DFT results

We ran AM05 on Ni$_2$SnSb [P$\bar{6}$m2, hexagonal] (+1.2% (0001) biaxial strain) and found that its mean atomic volume is 16.8 A^3/atom. In the lab, Ag3PS4 (Pmn21) shows a volume of 21.32 Å³/atom (diffraction). When Ag$_3$PS$_4$ [P$\bar{4}$3m, cubic] is calculated with SOGGA11, the mean atomic volume is 24.5 A^3/atom. We ran PBEsol on SrCaZnGa [Amm2, orthorhombic] and found that its mean atomic volume is 27.3 A^3/atom. We ran CHGNet 0.3.0 (machine-learned potential) on Pd4InGaAl4 [C2/m] (remark: doubtful: it relaxed to a cell whose proportions differ from the given one's by over 8%) and found that its mean atomic volume is 17.2 A^3/atom. When LaC2 (I4/mmm) is measured, the volume is 16.95 Å³/atom (diffraction). We ran PBEsol on LaC$_2$ [Fmmm, orthorhombic] and found that its mean atomic volume is 16.5 A^3/atom. When ZrTi$_2$Ni$_3$Si$_3$ [P3m1, trigonal] (+1.5% (0001) biaxial strain) is calculated with MACE-MPA-0 (machine-learned potential), the mean atomic volume is 15.4 A^3/atom. When Co$_4$CuAgAl$_2$ [Cmmm, orthorhombic] (+4.5% (001) biaxial strain) is calculated with PET-OMat-S (machine-learned potential), the mean atomic volume is 13.1 A^3/atom. We ran PBEsol on W2RuN [P-6m2] and found that its mean atomic volume is 12.4 A^3/atom. We ran PBEsol on Cd$_3$Zn$_2$Se$_4$Te [Imm2, orthorhombic] and found that its mean atomic volume is 26.6 A^3/atom. When SrAuSi [P6$_3$/mmc, hexagonal] is calculated with WC, the mean atomic volume is 24.0 A^3/atom. We ran r2SCAN+rVV10+SOC on Sn$_4$F$_4$I$_3$Br [Cm, monoclinic] and found that its mean atomic volume is 25.8 A^3/atom. We ran MS0 on ZrSe$_2$ [P2$_1$/m, monoclinic] and found that its mean atomic volume is 23.8 A^3/atom. When KTlS$_3$ [Cmc2$_1$, orthorhombic] is calculated with BEEF-vdW, the mean atomic volume is 29.2 A^3/atom. We ran MS0 on MgLaNi$_2$P$_2$ [P$\bar{3}$m1, trigonal] and found that its mean atomic volume is 15.8 A^3/atom. When CaZn$_5$Te$_6$ [P3m1, trigonal] is calculated with MACE-MPA-0 (machine-learned potential), the mean atomic volume is 31.9 A^3/atom. We ran WC on Mg$_2$PbS$_3$ [P$\bar{3}$m1, trigonal] and found that its mean atomic volume is 20.1 A^3/atom.